Simulation summary

ScSbO4 [I-4, No. 82], Sc-site Cd (Cd_{Sc}), 1 out of 8 by GGA-PBEsol -> calculated widest gap in the density of states around E_F 3.133 eV, calculated electronic gap between occupied and empty levels 0.204 eV
O3-type CrNaS2 by PBEsol0 -> calculated widest gap in the density of states around E_F 3.028 eV, calculated electronic gap between occupied and empty levels 3.028 eV, highest spin magnetic moment among all atomic sites 2.889 μ_B [measured: ordered moment 3 μB (O3-type layered, rhombohedral, for Cr, quoted experimental value)]
Li2GeO3 [Cmc2_1, No. 36], O-site N (N_{O}) (4-fold site), 1 out of 18 by r²SCAN -> calculated widest gap in the density of states around E_F 1.822 eV, calculated electronic gap between occupied and empty levels 1.488 eV [measured: undoped Li2GeO3 (Cmc21): optical gap 6.0 eV]
Al2ZnSe4 [I-4, No. 82] by HSE06@PBE -> calculated widest gap in the density of states around E_F 3.028 eV, calculated electronic gap between occupied and empty levels 3.028 eV [measured: band gap 3.52 eV (13 K, optical energy gap)]
Sn2GeSiO8 [Cmm2, No. 35] by revTPSS -> calculated widest gap in the density of states around E_F 1.660 eV, calculated electronic gap between occupied and empty levels 1.660 eV
AlGa2InO6 [Cm, No. 8], Ga-site Zn (Zn_{Ga}) (4-fold site), 1 out of 8 by HSE -> calculated widest gap in the density of states around E_F 2.834 eV, calculated electronic gap between occupied and empty levels 0.407 eV, total spin moment m_s of the cell 1 μ_B, highest spin magnetic moment among all atomic sites 0.573 μ_B
BiTlF4 [P2_1, No. 4] by AM05 -> calculated widest gap in the density of states around E_F 3.801 eV, calculated electronic gap between occupied and empty levels 3.801 eV
KInTe2 [I4/mcm], Ti substituting for In, 1 in 8 by HSE (remark: doubtful) -> calculated widest gap in the density of states around E_F 1.538 eV
β-Y2Si2O7, neutral O interstitial (O_{i}), supercell of 33 atoms by GGA-PBE -> calculated widest gap in the density of states around E_F 4.252 eV, calculated electronic gap between occupied and empty levels 4.252 eV
Sc3GaN4 [P4/mmm], neutral Ga-on-Sc antisite (site 2 of 2), 32-atom cell by r²SCAN -> calculated widest gap in the density of states around E_F 0.958 eV, calculated electronic gap between occupied and empty levels 0.958 eV
CoMnF4 [Cmm2, No. 35] by PBE+U (remark: doubtful) -> calculated widest gap in the density of states around E_F 2.865 eV
willemite-II Si3N4 by rSCAN -> calculated widest gap in the density of states around E_F 4.678 eV, calculated electronic gap between occupied and empty levels 4.678 eV [measured: Si3N4 (amorphous): band gap 5.0 eV (298 K)]
zinc-blende AlN, neutral interstitial H (H_{i}), supercell of 54 atoms by GGA-PBEsol -> calculated widest gap in the density of states around E_F 3.136 eV, calculated electronic gap between occupied and empty levels 0.000 eV [measured: undoped AlN (zincblende, F-43m): band gap 5.34 eV]
AlLuO3 [Cm, No. 8], neutral vacant Lu site (Va_{Lu}) (7-fold site), supercell of 30 atoms by LAK -> calculated widest gap in the density of states around E_F 4.651 eV, calculated electronic gap between occupied and empty levels 0.000 eV
ZnMg3O4 [P2/m, No. 10], Zn-site Cu (Cu_{Zn}), 1 out of 4 by HSE (remark: doubtful) -> calculated widest gap in the density of states around E_F 3.128 eV
In2Sc3N5 [Immm, No. 71], Sc-site Al (Al_{Sc}) (site 1 of 2), 1 out of 9 by LDA -> calculated widest gap in the density of states around E_F 1.046 eV, calculated electronic gap between occupied and empty levels 1.046 eV
GaIn7Al4N12 [P3m1, No. 156] by PBEsol+D3(BJ) -> calculated widest gap in the density of states around E_F 0.459 eV, calculated electronic gap between occupied and empty levels 0.459 eV
Ti3Sr2BaO9 [P4/mmm, No. 123], neutral Ba-on-Sr antisite defect (Ba_{Sr}), supercell of 30 atoms by GGA-PBEsol -> calculated widest gap in the density of states around E_F 1.828 eV, calculated electronic gap between occupied and empty levels 1.828 eV
GaIn3Te2Se2 [P3m1, No. 156], neutral Ga interstitial (Ga_{i}), supercell of 32 atoms by optB88-vdW -> calculated widest gap in the density of states around E_F 0.405 eV, calculated electronic gap between occupied and empty levels 0.000 eV
CaCu2O2 [I4_1/amd, No. 141], O-site N (N_{O}), N doping level: 12.5% by r²SCAN -> calculated widest gap in the density of states around E_F 1.342 eV, calculated electronic gap between occupied and empty levels 0.025 eV
Ge3Sn3N8 [Pm, No. 6] by HSE -> calculated widest gap in the density of states around E_F 2.066 eV, calculated electronic gap between occupied and empty levels 2.066 eV
orthorhombic TaLaO4, O-site P (P_{O}) (site 1 of 4), P doping level: 6.25% by r²SCAN+rVV10 -> calculated widest gap in the density of states around E_F 1.522 eV, calculated electronic gap between occupied and empty levels 0.965 eV
Si, neutral interstitial H (H_{i}), supercell of 32 atoms by GFN1-xTB (tight binding) -> calculated widest gap in the density of states around E_F 0.445 eV, calculated electronic gap between occupied and empty levels 0.000 eV [measured: undoped Si (adamantine, Fd-3m): band gap 1.12 eV (300 K)]
WMo3S8 [Pmm2], neutral W-on-Mo antisite (site 2 of 3), 24-atom cell by HSE06@PBE -> calculated widest gap in the density of states around E_F 1.356 eV, calculated electronic gap between occupied and empty levels 1.356 eV
GeSe [Pnma, No. 62], neutral vacant Se site (Va_{Se}), +2% biaxial strain in the (100) plane, 32-atom supercell by SCAN -> calculated widest gap in the density of states around E_F 0.676 eV, calculated electronic gap between occupied and empty levels 0.676 eV [measured: undoped GeSe (Pnma): band gap 1.0 eV (single crystal, optical absorption)]
Ti3ZrO8 [Cmmm, No. 65], neutral Zr-on-Ti antisite defect (Zr_{Ti}) (site 1 of 2), supercell of 48 atoms by LDA -> calculated widest gap in the density of states around E_F 2.042 eV, calculated electronic gap between occupied and empty levels 2.042 eV
ZrHfO4 [Cmmm, No. 65], Hf-site Ti (Ti_{Hf}), 1 out of 4 by LAK -> calculated widest gap in the density of states around E_F 3.149 eV, calculated electronic gap between occupied and empty levels 3.149 eV
RbK2CsI2Br2 [I-4m2, No. 119] by GGA-PBE -> calculated widest gap in the density of states around E_F 3.819 eV, calculated electronic gap between occupied and empty levels 3.819 eV
MgCdGa4O8 [F-43m] by GGA-PBE -> calculated widest gap in the density of states around E_F 2.145 eV, calculated electronic gap between occupied and empty levels 2.145 eV
Sn2PbBaO6 [Amm2, No. 38], neutral Pb-on-Sn antisite defect (Pb_{Sn}), supercell of 30 atoms by HSE06@PBE -> calculated widest gap in the density of states around E_F 2.205 eV, calculated electronic gap between occupied and empty levels 2.205 eV
ReNa5O6 [C2/m, No. 12] by HSEsol -> calculated widest gap in the density of states around E_F 3.380 eV, calculated electronic gap between occupied and empty levels 3.380 eV
CsIO3 [R3m, No. 160], O-site N (N_{O}), 1 out of 27 by LDA -> calculated widest gap in the density of states around E_F 2.197 eV, calculated electronic gap between occupied and empty levels 0.102 eV [measured: undoped CsIO3 (R3m): band gap 4.2 eV (powder)]